Computed values

- HfNb2O12Sr4Ti (I4/mmm, tetragonal): WC DOS near EF (about ±0.4 eV) 0.202 states/eV per atom
- Ir2Si2TaZr (Pmn21, orthorhombic), neutral Ir on the Zr site (Ir_Zr), 24-atom simulation cell: PBE DOS near EF (about ±0.4 eV) 0.482 states/eV per atom
- MoVS4 (P-6m2), neutral S vacancy (next to 3 V), 24-atom cell: PBE+D3(BJ) DOS near EF (about ±0.4 eV) 0.239 states/eV per atom
- C8GeSi4Sn3 (R3m, rhombohedral): PET-OMat-S (machine-learned potential) compression modulus 162 GPa
- CGe3Si2Sn2 (Cm, monoclinic): PET-MAD-S 1.6 (machine-learned potential) volume 21.5 Å3/atom
- GeO4Zr (010) surface (Cmmm, orthorhombic), 16.9 Å thick layer: PBE calculated bandgap 0.99 eV
- GeS2 (0001) surface (P3221, trigonal), 9.2 Å thick layer: r2SCAN calculated bandgap 1.64 eV [measured: bulk GeS2 (phase not stated): band gap = 3.4 eV]
- CdMg2O6Zn3 (Cm, monoclinic), Ga-on-Zn substitution (Ga_Zn) (site 3 of 3), dopant: Ga, 16.7%: PBEsol calculated maximum gap around the Fermi energy 0.891 eV, calculated energy separation between the highest filled and lowest empty states 0.000 eV
- ordered WS1.5Se0.5 (P3m1, trigonal), neutral W vacancy (V_W) (next to 6 S), 24-atom cell, μi = μi(pure element): PBE+D3(BJ) energy of formation 6.39 eV
- ordered Ge0.5Si0.5C (P-6m2, hexagonal), Al-on-Ge substitution (Al_Ge), 1 out of 9: LDA calculated maximum gap around the Fermi energy 1.012 eV, calculated energy separation between the highest filled and lowest empty states 0.000 eV
- MoN6W5 (Pmm2, orthorhombic): LAK DOS near EF (about ±0.4 eV) 0.471 states/eV per atom
- WMoS4 (C2/m), sheet, 4 layers: HSE06@PBE calculated Eg^dir 2.030 eV [measured: bulk WMoS4 (alloy, P63/mmc): smallest direct gap = 1.92 eV (80 K, reflectance)]
- ClFLi2 (P4/mmm, tetragonal): PBE volume 13.2 Å3/atom
- ZrMo2N3 (P6322), (10-10) surface, 13.0 Å film: LDA DOS near EF (about ±0.2 eV) 0.385 states/eV per atom
- ferroelectric LiTaO3 (R3c), (11-20) surface, 10.3 Å film: PBE valence band maximum below the vacuum level 6.80 eV
- Bi2GaGe2InSe8, two-dimensional (2D) nanosheet: r2SCAN calculated bandgap 0.62 eV